Compound, Symmetry, Case, Functional, Remark, Result, experimental value
(100)-oriented InGaSTe surface, Pmn21, 4.1 Å film, PBE0@PBE, doubtful, calculated band gap 1.7 eV, -
TaMoS3Se, P3m1, "P atom occupying a S lattice site (site 1 of 3), 1 in 12", PET-OMat-S (machine-learned potential), doubtful: it includes the strain energy of another functional's geometry, substitutional energy 1.8 eV, -
HfTaNbC3, Imm2, "neutral Nb vacancy, 30-atom cell, from the pure elements", rev-vdW-DF2, doubtful: it includes the strain energy of another functional's geometry, formation enthalpy 5.6 eV, -
Sr4As2O, I4/mmm, "(100) surface, 7.2 Å film", SevenNet-0 (machine-learned potential), -, surface formation energy 0.5 J/m2, -
GeSi2, P3m1, -, HSE, -, calculated E_g (direct) 1.915 eV, -
NaAg3Li4S4, P-43m, -, HSE, doubtful: it includes the strain energy of another functional's geometry, "energy of mixing ΔE_mix (reference states: NaLiS and AgLiS, both in space group F-43m) 0.562 meV/atom", -
vanadium(III) oxyfluoride (VOF), Pmmn, "atomically thin sheet, 1 layer", PBE+D3(BJ), -, maximum local spin moment 1.835 Bohr magnetons, -
W2MoS4Se2, Cm, -, PBE+D3(BJ), -, ΔH_f -0.9 eV/atom, -
Ge3Si, Cm, "neutral vacant Si site (site 3 of 3), 36-atom cell, Si-rich", GGA-PBEsol, doubtful: it includes the strain energy of another functional's geometry, formation enthalpy 2.8 eV, -
molybdenum phosphide (MoP), P-6m2, "(11-20) face, 9.6 Å film", GGA-PBEsol, -, surface formation energy 2.7 J/m2, -
K2PtC2, P-3m1, "B atom occupying a C lattice site, 8.33% B", r²SCAN, doubtful, total spin moment per cell 0.999 Bohr magnetons; maximum local spin moment 0.276 Bohr magnetons, -
HgCdTe2, P-4m2, -, PET-OMat-S (machine-learned potential), -, G_VRH 13.46 GPa; Young's modulus E in the Hill approximation 35.54 GPa; C11 55.24 GPa; C12 16.12 GPa; C13 27.71 GPa; C33 43.06 GPa, -
γ′-Cu3Al, -, "neutral Cu on the Al site, 32-atom cell, Al-rich", LDA, doubtful: it includes the strain energy of another functional's geometry, formation enthalpy 1.2 eV, -
GeSi7, P-43m, "P atom occupying a Si lattice site (next to 1 Ge and 3 Si), 1 in 28", mBJ, -, calculated widest DOS gap near the Fermi level E_F 1.044 eV; calculated energy gap between occupied and unoccupied states 0.000 eV, -
HfTiSi2, Pmn21, "(100) surface, 3.7 Å film", GGA-PBEsol, -, average nearest-neighbour interatomic distance 2.515 Å; slab thickness between the outermost nuclei 2.141 Å; shortest interatomic distance 2.419 Å, -
Bi4Sb4TeSe11, Pm, -, PBE+D3(BJ), -, "energy of mixing ΔE_mix (reference states: BiSbTe3 and BiSbSe3, both in space group C2/m) -3.715 meV/atom", -
HfWCN, P3m1, -, r2SCAN+SOC, -, D(E) averaged from about 0.4 eV below to about 0.4 eV above E_F 0.377 states/eV per atom, -
Ge9Si, R3m, "neutral Ge vacancy (site 5 of 9), 40-atom cell, Si-rich", GGA-PBEsol, -, formation enthalpy 2.1 eV, -
δ-GaSe, P63mc, "sheet, 2 layers", r2SCAN+D3(BJ), -, ionization energy 5.7 eV, GaSe (P-6m2): ionisation energy = 5.4 eV (ultraviolet photoemission in ultrahigh vacuum)
(001)-oriented fcc copper surface, -, 14.3 Å film, r2SCAN+rVV10, -, vacuum work function 4.6 eV, "work function = 4.6 eV (single crystal, (001) face)"
BiSbTe3, P21/m, "atomically thin sheet, 2 layers", PBE+D3(BJ), -, conduction band minimum below the vacuum level 4.3 eV, -
BaCuCoAs2, I-4m2, "(100) surface, 4.1 Å film", PW91, -, vacuum work function 4.1 eV, -
zirconium pentatelluride (ZrTe5), Cmcm, "neutral vacant Zr site, 36-atom cell, Te-rich", rev-vdW-DF2, doubtful, formation enthalpy 1.5 eV, -
Ge5Si9, R3m, -, AM05, doubtful: it includes the strain energy of another functional's geometry, ΔH_f 0.0 eV/atom, -